DFT results

When orthorhombic Zn3Cd2S3Se2 (No. 44) (+3% biaxial strain in the (010) plane) is calculated with MACE-MPA-0+D3(BJ) (machine-learned potential), the atomic volume is 24 Å³ per atom.

We ran r2SCAN+D4 on AlB2P2As (I-4m2) (+1.5% biaxial strain in the (100) plane) and found that its atomic volume is 15 Å³ per atom.

We ran DFT (PBEsol) on hexagonal Au2ScInSi2 (No. 187) and found that its atomic volume is 18 Å³ per atom.

When monoclinic Mg6SSe2Te3 (No. 6) is calculated with DFT-LDA, the atomic volume is 28 Å³ per atom.

We ran r2SCAN+D3(BJ)-ATM on tetragonal TaBaO3 (No. 123) and found that its atomic volume is 14 Å³ per atom.

When GaAlB2N4 (R3m) (+0.5% biaxial strain in the (0001) plane) is calculated with LAK, the atomic volume is 9 Å³ per atom.

We ran PET-MAD-S 1.6 (machine-learned potential) on LaNbS4 (C2/c) and found that its atomic volume is 24 Å³ per atom.

When tetragonal ZrSiO4 (zirconium(IV) silicate) (No. 119) is calculated with r2SCAN meta-GGA, the atomic volume is 11 Å³ per atom. Experiment gives ZrSiO4 (I41/amd) a volume of 10.99 Å³/atom (diffraction).

When stannite-type copper zinc tin sulphide (+0.75% uniaxial strain along [100]) is calculated with r2SCAN+D3(BJ)-ATM, the atomic volume is 20 Å³ per atom. In the lab, unstrained Cu2ZnSnS4 (I-4) shows a volume of 20.02 Å³/atom (293 K, diffraction).

We ran r2SCAN meta-GGA on monoclinic Ta2YLaO8 (No. 3) (-2.4% biaxial strain in the (001) plane) and found that its atomic volume is 13 Å³ per atom.

When L12 Pt3Ni is calculated with HSE06 hybrid DFT (remark: doubtful), the atomic volume is 14 Å³ per atom.

We ran AM05 on Y2AuCuGe2 (P3m1) and found that its atomic volume is 19 Å³ per atom.